Ruddlesden–Popper Sr3Ti2O7 (space group I4/mmm), +1.5% biaxial strain in the (100) plane / rigid-ion Morse (force field) / strain energy: 3.938 meV atom⁻¹ / average in-plane stress (tensile positive): 3.131 GPa
FeTi₂Te₄ (space group C2/m, No. 12) / N12 / calculated Eg: 0.00 eV
LaClAt2 (space group R3m) / HSE06+D3 / volume: 40.0 A^3/atom
Ge7Si5 (space group Pm) / GFN1-xTB (tight binding) (remark: without LO-TO splitting) / highest-frequency Γ mode without LO–TO splitting: 433 cm⁻¹
IrCoAl2 (space group P4/mmm), +1% biaxial strain in the (001) plane / HSE06 / net magnetic moment μ: 0.13 μB per atom
Ta₂Ir₂Zn (space group P4/mbm, No. 127) / PBEsol / formation energy from the elements: -0.33 eV/atom
Ta₅WCo₄ (space group P4/mmm, No. 123), same cell size and shape as Ta₅WMo₄ / PBEsol / incompressibility: 139 GPa
LaCoSiP (space group P4/nmm, No. 129) / PBEsol / net magnetic moment μ: 0.08 μB per atom
Al₆BAs₇ (space group R3m, No. 160) / PET-OMat-S (machine-learned potential) (remark: without LO-TO splitting) / highest-frequency Γ mode without LO–TO splitting: 612 cm⁻¹
FeCo₄Cu₃ (space group Pmmm, No. 47) / r2SCAN-L (remark: doubtful: it includes the strain energy of another functional's geometry) / formation energy from the elements: 0.12 eV/atom
CaZnOTe (space group P6₃mc, No. 186) / TM / volume: 21.0 A^3/atom
Bi₂RuAlO₆ (space group R3̄, No. 148), (0001) biaxial strain, ε = +1% / HSEsol / largest single-site spin moment (m_max): 0.768 Bohr magnetons
HoTeH (space group P6̄m2, No. 187) / BEEF-vdW (remark: not the ground state) / near-Fermi-level density of states (DOS, window half-width ≈ 0.2 eV): 2.072 states/eV per atom / average Fermi velocity: 0.693 10⁵ m/s / spin polarisation near the Fermi level: -77.06 % / largest single-site spin moment (m_max): 3.580 Bohr magnetons
Ti₄SnS₁₀ (space group C2/m, No. 12) / HSE06+D3 / volume: 20.4 A^3/atom
AgAlS2 (space group P3m1), -1% uniaxial strain along [11-20] / PBEsol / volume: 17.8 A^3/atom; vs measured: unstrained AgAlS2 (P3m1): volume = 18.14 Å³/atom (diffraction)
Hf₂SnS₄Se₂ (space group P3m1, No. 156) / r2SCAN+D3(BJ) / formation energy from the elements: -1.37 eV/atom